Calculated properties

## NiPt3 [P-6m2]
r²SCAN results
elastic constant C11: 377 GPa
elastic constant C12: 195 GPa
elastic constant C13: 176 GPa
elastic constant C33: 331 GPa
elastic constant C44: 24.5 GPa

## CuGa2O(SeO3)3 [Pmna]
r²SCAN results
average electron effective mass: 17.00 m_0

## Cs2ZnO2 [P21/c]
r²SCAN results
mean Cs Bader volume: 35.1 Å³
mean Zn Bader volume: 13.3 Å³
mean O Bader volume: 17.7 Å³

## Sr3SbN [P6_3/mmc]
r²SCAN+rVV10 results
average electron effective mass: 0.46 m_0

## AgAu2Bi [P4/mmm]
r²SCAN results
electronic density of states N(EF) with SO coupling: 0.38 per eV per atom

## CdAlSbSe [R3m]
r²SCAN+rVV10 results
enthalpy of formation: -0.5 eV atom⁻¹

## Ta3GeB2 [P63/mmc]
r²SCAN results
Ta 5d contribution to N(EF) in states per eV per Ta atom: 0.59
Ge 4s contribution to N(EF) in states per eV per Ge atom: 0.013
Ge 4p contribution to N(EF) in states per eV per Ge atom: 0.28
B 2p contribution to N(EF) in states per eV per B atom: 0.084

## Hg2SeO2F2 [P2/c]
r²SCAN+rVV10 results
average electron effective mass: 1.60 m_0

## BiAlSeCl4 [I-4]
r²SCAN shifted to the HSE06 gap + spin-orbit coupling results
computed offset of the absorption onset above the band gap: 0.54 eV
E_onset (direct absorption, α = 10/μm): 3.30 eV
direct absorption coefficient at 589 nm: 0.00 per μm
limiting efficiency of a 0.5-micrometre-thick solar cell based on the direct absorption spectrum: 8.6 %

## Y4BiN3 [P6_3/mmc]
r²SCAN results
enthalpy of formation: -1.6 eV atom⁻¹

## V4CrRu3 [Pmmm]
r²SCAN results
enthalpy of formation: -0.3 eV atom⁻¹

## calcium magnesium silicide (CaMgSi) [Pnma]
HSE results
computed direct band gap: 0.33 eV
computed band-gap energy (incl. SOC): 0.29 eV
computed minimum direct band gap with spin-orbit coupling: 0.34 eV
experiment: band gap 0.26 eV (photoemission)